Hf2NbSi4V (Pmmm, orthorhombic); rev-vdW-DF2; density of states within about 0.2 eV of the Fermi level 0.552 states/eV per atom
GaSb3SeTe5 (Pm); PET-OMat-S+D3(BJ) (machine-learned potential); volume 29.4 Å³/atom
rock-salt CV; GGA-PBEsol; volume 8.7 Å³/atom; vs experiment: volume = 9.14 Å³/atom (diffraction)
MoNb (P4/mmm, tetragonal), on the lattice of MoNi; r2SCAN+rVV10; calculated band gap 0.00 eV
C3Si2Sn (I-4m2, tetragonal), -2.4% biaxial strain in the (001) plane; HSE06@PBE; calculated smallest direct gap 2.680 eV
wurtzite GeSi; GGA-PBE; volume 22.1 Å³/atom
GaInSSe (R3m, rhombohedral), +1.5% uniaxial strain along [11-20]; r2SCAN+rVV10; hole mass (harmonic mean over directions) 0.307 m_e
S3Sb2Y4 (P-43m, cubic); PET-OMat-S+D3(BJ) (machine-learned potential); volume 32.9 Å³/atom
ReW (Cmmm, orthorhombic), +2% biaxial strain in the (100) plane, other dimensions held; SevenNet-l3i5 (machine-learned potential); lowest optical phonon at the zone centre (negative if imaginary) 53.11 cm⁻¹
Ag4S4Ti (I-42m, tetragonal); GGA-PBEsol; calculated smallest direct gap 1.651 eV
InN2Sc (Pna2_1, orthorhombic); PET-MAD-S 1.6+D3(BJ) (machine-learned potential); elastic Debye temperature 402.5 K
Pb2ZrTiO6 (Cm); mBJ; mean electron mass 1.18 m_e
S8Sn2TiZr (C2/m, monoclinic), -3.6% biaxial strain in the (001) plane; PET-OMAD-S (machine-learned potential); volume 20.7 Å³/atom
FeNi (Pm-3m, cubic); r2SCAN+rVV10 (remark: doubtful: it includes the strain energy of another functional's geometry); energy relative to the P-6m2 structure 20.88 meV/atom
PtPdSe2S2 (P21); GGA-PBE; calculated band gap 0.15 eV
SSeZr (P2/m, monoclinic); PBE+D3(BJ); mean distance from the Zr site to its 6 nearest neighbours 2.621 Å